[PBEsol] Ru₅Cu₂Al₃ (P2/m), pressure: 10 GPa: average volume per atom = 12.4 Å³/atom
[PBEsol+SOC] Pb (Fm-3m): bulk elastic modulus = 46 GPa [expt.: bulk modulus = 41 GPa (approximate value)]
[PBEsol] TiTaCo₂Si₂ (Pmn2₁): average volume per atom = 12.8 Å³/atom
[PBE+D3(BJ)] InGaPAs (P3m1): lowest q = 0 optical phonon frequency ν_opt (minus sign if imaginary) = 50.11 cm-1
[revPBE] FeBi₂Se₄, nanosheet, under an in-plane biaxial strain of +1.5%: DOS within ~0.2 eV of E_F = 0.479 states/eV per atom, spin polarisation near the Fermi level = -88.46 %, highest spin magnetic moment among all atomic sites = 3.297 μB
[PET-OMAD-S (machine-learned potential)] RbLiSO (P3m1): average volume per atom = 22.0 Å³/atom
[PBE] TaNb2VO10 (Pm): average volume per atom = 13.8 Å³/atom
[PBEsol] PdNi (P-6m2), +0.75% equibiaxial strain in (10-10): computed E_g = 0.00 eV
[PBEsol] Al2Cu (P-3m1), +1% uniaxial strain along [1-100]: average volume per atom = 14.5 Å³/atom [expt.: unstrained Al2Cu (I4/mcm): volume = 14.96 Å³/atom (diffraction)]
[LDA] TaHfCN (R3m): DOS within ~0.2 eV of E_F = 0.291 states/eV per atom, mean Fermi velocity ⟨v_F⟩ = 7.738 10⁵ m/s
[PET-OMAD-S (machine-learned potential)] NaCuI2 (R-3m): average volume per atom = 26.7 Å³/atom
[PBEsol+SOC] ZrTaGe₂ (Pmmm): DOS within ~0.2 eV of E_F = 0.518 states/eV per atom
[r2SCAN] Pb₂NbTiO₆ (P4/mmm): DOS within ~0.2 eV of E_F = 0.238 states/eV per atom, spin polarisation near the Fermi level = 24.70 %, highest spin magnetic moment among all atomic sites = 0.402 μB
[PBEsol] InAlCO (P3m1), +1.2% equibiaxial strain in (0001): lattice constant a = 3.460 Å, lattice parameter c = 5.347 Å, density ρ = 5.087 g/cc, mean nearest-neighbour distance = 1.997 Å, minimum distance from Al to its nearest neighbors = 1.910 Å, distance from aluminum to the furthest atom in its first coordination sphere = 2.037 Å
[PW91] Pt₃Fe (P4/mmm), +1.2% equibiaxial strain in (001): DOS within ~0.4 eV of E_F = 0.919 states/eV per atom, highest spin magnetic moment among all atomic sites = 3.348 μB [expt.: unstrained Pt3Fe (Cu3Au type, Pm-3m): ordered moment = 3.3 μB (for Fe, 0 K, saturation moment)]
[PBE+D4] GaSb, -4.5% equibiaxial strain in (111) (remark: doubtful: the gap is so narrow that the bands may be crossed or inverted): computed lowest direct bandgap = 0.084 eV [expt.: unstrained GaSb (sphalerite, F-43m): band gap = 0.7 eV]
[PBEsol] ZnCdW2O6 (R32): DOS within ~0.2 eV of E_F = 0.397 states/eV per atom
[r2SCAN] NaFeTiF₆ (P321): highest spin magnetic moment among all atomic sites = 3.720 μB
[GW (G₀W₀@PBE)] Ga2AlSb3 (P3m1): computed E_g = 0.73 eV
[PBE] HfNb5Ti4Si6 (Amm2): DOS within ~0.4 eV of E_F = 0.735 states/eV per atom
[HSE06] In6As5N (P31m), +2.4% biaxial strain in the (0001) plane, other dimensions held: computed E_g = 0.00 eV
[PBE+U] B3 MgSe: bulk elastic modulus = 45 GPa [expt.: MgSe (Fm-3m): bulk modulus = 62.8 GPa (powder, energy-dispersive X-ray diffraction under pressure)]
[PBE] WS₃ (P6/mmm), pressure: 2 GPa: DOS within ~0.4 eV of E_F = 0.518 states/eV per atom
[PBEsol] ordered SnSe₀.₅S₀.₅ (Pmc2₁): formation energy from the elements = -0.45 eV atom⁻¹
[HSE06@PBE] BaPSe₃ (P2₁/c), under uniaxial strain of -0.8% in the [001] direction: computed lowest direct bandgap = 3.054 eV
[r2SCAN+D3(BJ)] sulvanite-type Cu3TaSe4 (P-43m): m_e* = 1.04 mₑ
[Stillinger-Weber (force field)] Cd5SSe2Te2 (R3m): average volume per atom = 29.5 Å³/atom
[r2SCAN] Si₃C₅, nanosheet, under an in-plane biaxial strain of +1.6% (remark: doubtful): ionization energy = 5.05 eV
[rev-vdW-DF2] orthorhombic SnSe (Pnma), +2.4% biaxial strain parallel to (100), zero out-of-plane strain: mean nearest-neighbour distance = 2.777 Å, minimum distance from Sn to its nearest neighbors = 2.777 Å, distance from tin to the furthest atom in its first coordination sphere = 2.848 Å
[PBEsol] hexagonal Na₃Bi (P6₃/mmc): average volume per atom = 30.6 Å³/atom
[LDA] MgZnSe2 (P3m1): average volume per atom = 23.5 Å³/atom
[MACE-MPA-0+D3(BJ) (machine-learned potential)] YAlO3 (R-3c): formation energy from the elements = -3.55 eV atom⁻¹ [expt.: YAlO3 (perovskite, Pnma): formation enthalpy = -1813.4 kJ/mol (298 K)]